Simulation summary

[r2SCAN] FeIn2Si (space group P21/m): largest atomic moment = 1.27 μB, magnetisation = 0.00 T, size of the spin polarisation at Fermi level = 0.00 %, lead of parallel spins over the best other order = -12 meV per magnetic atom
[r2SCAN] ThMn2B2 (space group I4/mmm, No. 139): largest atomic moment = 3.15 μB, magnetisation = 0.00 T, size of the spin polarisation at Fermi level = 0.00 %, lead of parallel spins over the best other order = -12 meV per magnetic atom
[r²SCAN+rVV10] Ni2MoS5 (space group C2/m): largest atomic moment = 0.80 μB, magnetisation = 0.01 T, size of the spin polarisation at Fermi level = 38 %
[r²SCAN+U] CaY2Ti2O7 (space group Cm, No. 8): largest atomic moment = 0.66 μB, magnetisation = 0.08 T, lead of parallel spins over the best other order = -6 meV per magnetic atom
[r2SCAN] ScMnCoSi2 (space group P4/nmm, No. 129) (remark: the magnetic order is undecided): largest atomic moment = 2.33 μB, magnetisation = 0.35 T, size of the spin polarisation at Fermi level = 2 %, lead of parallel spins over the best other order = 1 meV per magnetic atom
[r2SCAN] LaTiRuO6 (space group P312, No. 149): largest atomic moment = 1.60 μB, magnetisation = 0.00 T, lead of parallel spins over the best other order = -8 meV per magnetic atom
[r2SCAN] LiCaFeN2 (space group P3m1): largest atomic moment = 3.26 μB, magnetisation = 0.00 T, lead of parallel spins over the best other order = -366 meV per magnetic atom
[r²SCAN+rVV10] YBiCoS5 (space group P21, No. 4) (remark: the magnetic order is undecided): largest atomic moment = 0.99 μB, magnetisation = 0.07 T, size of the spin polarisation at Fermi level = 75 %, lead of parallel spins over the best other order = 0.0 meV per magnetic atom
[r2SCAN] ReFeNi2 (space group P-1) (remark: the magnetic order is undecided): largest atomic moment = 3.14 μB, magnetisation = 1.02 T, size of the spin polarisation at Fermi level = 32 %
[r²SCAN+rVV10] Co2NbTe6 (space group R3m, No. 160) (remark: the magnetic order is undecided): largest atomic moment = 0.39 μB, magnetisation = 0.04 T, size of the spin polarisation at Fermi level = 7 %
[r2SCAN] HfNb2Fe6Sn3 (space group Immm, No. 71): largest atomic moment = 2.14 μB, magnetisation = 0.00 T, size of the spin polarisation at Fermi level = 0.00 %, lead of parallel spins over the best other order = -150 meV per magnetic atom
[HSE06] MgNi7Co2O8(BO3)2 (space group P2/m, No. 10) (remark: the magnetic order is undecided): largest atomic moment = 2.96 μB, magnetisation = 0.10 T, lead of parallel spins over the best other order = -53 meV per magnetic atom
[r2SCAN] HoFe2Ge2 (space group I4/mmm, No. 139) (remark: 4f moments left out): largest atomic moment = 2.76 μB, magnetisation = 0.75 T, size of the spin polarisation at Fermi level = 4 %, lead of parallel spins over the best other order = 34 meV per magnetic atom [lab value: saturation moment per atom = 1.94 μB (along c, 2 K, SQUID magnetisation at 55 kOe)]
[r²SCAN+rVV10] BeNiHfS4 (space group P4122, No. 91): largest atomic moment = 1.40 μB, magnetisation = 0.00 T, lead of parallel spins over the best other order = -19 meV per magnetic atom
[r2SCAN] MnFe5B3 (space group Cmcm, No. 63): largest atomic moment = 2.81 μB, magnetisation = 1.98 T, size of the spin polarisation at Fermi level = 32 %, lead of parallel spins over the best other order = 19 meV per magnetic atom
[r²SCAN+U+rVV10] Fe9(OH)27·5H2O (space group P1, No. 1) (remark: the magnetic order is undecided): largest atomic moment = 4.02 μB, magnetisation = 0.10 T, lead of parallel spins over the best other order = -107 meV per magnetic atom